How well do first-principles methods describe K2Ga2As3 (P21/c)?

Volume
- calculated, PET-OMAD-S (machine-learned potential): 25.76 Å³/atom
- calculated, r2SCAN: 26.17 Å³/atom
- calculated, r2SCAN+rVV10: 25.6 Å³/atom
- calculated, HSE06: 26.48 Å³/atom
- calculated, PBEsol: 25.68 Å³/atom
- measured: 25.95 Å³/atom (diffraction)